First-principles data

ZrCl2 (space group P63/mmc)
functional: r2SCAN+rVV10
compression modulus: 39 GPa

NaN3 (space group I4/mcm, No. 140)
functional: HSE
K_HSE06: 30 GPa
shear modulus (HSE06): 11 GPa
HSE06 Young's modulus: 29 GPa
measured: NaN3 (C2/m): bulk modulus = 17.56 GPa (equation of state)

LiSrAsO4 (space group P31c), (2-1-12) surface
functional: r²SCAN
surface formation energy: 0.9 J/m²

WMoS4 (space group P-6m2, No. 187), carriers: holes
functional: a model fitted to full electron-phonon transport (PBEsol, on bands fitted to HSE06's)
highest direction-averaged hole power factor (PF), modeled by a fit to full matrix elements: 41 μW/(cm K²)

SrFe2OS2 (space group Pmmn, No. 59)
functional: r²SCAN
largest site-resolved magnetic moment: 2.93 μB
μ_0M_s: 0.00 T
energy by which FM order is favored over the best competing order: -78 meV per magnetic atom
measured: ordered moment = 3.3 μB (for Fe, 10 K, neutron powder diffraction)

ZrCoIn (space group P-62m, No. 189), (11-21) facet
functional: r²SCAN
surface formation energy: 1.6 J/m²

CsTlGe2Te4 (space group P2_1/c, No. 14), (100) facet
functional: r2SCAN+rVV10
surface formation energy: 0.2 J/m²

BiNi2Te3 (space group P-3m1, No. 164)
functional: r2SCAN, intrinsic part, bands filled at 300 K
unconventional spin Hall conductivity (r²SCAN, spin polarisation along the spin flow): 118 ħ/e S/cm
spin Hall conductivity σSH from the r2SCAN meta-GGA: 142 ħ/e S/cm

LiMgGeSi2N5 (space group P2_1, No. 4)
functional: r²SCAN
hydrostatic piezoelectric coefficient dh: 1.2 pC/N
algebraically smallest principal piezoelectric strain constant under a polar-axis field: -2.0 pC/N
maximum shear piezoelectric coefficient: 5.8 pC/N
highest piezoelectric coupling k² for thickness-shear vibration: 4.6 %

Os2B (space group P63/mmc), (10-11) surface
functional: r²SCAN
work function Φ: 5.3 eV

BeAl3As3Te (space group Pmn2_1, No. 31)
functional: HSEsol
heat of formation: -0.5 eV per atom

MgGaTiN3 (space group Cc)
functional: r²SCAN
volumetric mass density: 4.22 g/cc
energy relative to competing phases: 89 meV atom⁻¹
atomization energy per atom: 5.11 eV per atom